First-principles data

In3AlP3Bi (R3m) by PET-OMAD-S (machine-learned potential) => volume 26.7 Å³ per atom
AuInTe2 (I-42d) by N12 => volume 33.0 Å³ per atom
Na4SSe (P4/mmm) by DFT-r2SCAN => volume 24.3 Å³ per atom
rhombohedral ScInN2 (scandium indium nitride) (R-3m), 3 GPa by PET-OMAD-S (machine-learned potential) => volume 11.7 Å³ per atom
cubic Li-Zr-Pt-Ga compound LiZrPtGa (F-43m) by DFT-PBEsol => volume 15.4 Å³ per atom
cubic Zr-Zn-Ga compound ZrZn2Ga (Fm-3m) by DFT-HSE06 => volume 16.9 Å³ per atom
orthorhombic Ge7Sn3 (Imm2) by PET-MAD-S 1.6 (machine-learned potential) => volume 26.6 Å³ per atom
hexagonal Ca-Bi compound CaBi (P63/mmc), (0001) in-plane biaxial strain of -0.8% by DFT-PBEsol => volume 33.3 Å³ per atom
rhombohedral KPF6 (R-3) by optB88-vdW => volume 12.7 Å³ per atom [experimental value: KPF6 (Pa-3): volume 14.32 Å³/atom (diffraction)]
rhombohedral CdB (cadmium boride) (R-3m) by DFT (LDA) => volume 12.8 Å³ per atom
orthorhombic CaZrO3 (calcium zirconium oxide) (Cmcm) by r2SCAN+D3(BJ) => volume 12.5 Å³ per atom [experimental value: CaZrO3 (Pm-3m): volume 12.99 Å³/atom (diffraction)]
TiCu2Al (Fm-3m), -1.5% uniaxial strain along [110] by PET-OMat-S (machine-learned potential) => volume 13.6 Å³ per atom [experimental value: unstrained TiCu2Al (Fm-3m): volume 13.66 Å³/atom (diffraction)]
NbMo2Se2Te4 (P3m1) by r2SCAN+rVV10 => volume 25.2 Å³ per atom
monoclinic Ga3AlN4 (gallium aluminum nitride) (Cm) by DFT-HSE06 => volume 11.8 Å³ per atom
tetragonal Ti-Ta-Cu compound TiTaCu (P4/nmm), 9 GPa by HISS => volume 14.8 Å³ per atom
orthorhombic Hf-Ag-Ni compound Hf2AgNi (Amm2) by r2SCAN+rVV10 => volume 17.7 Å³ per atom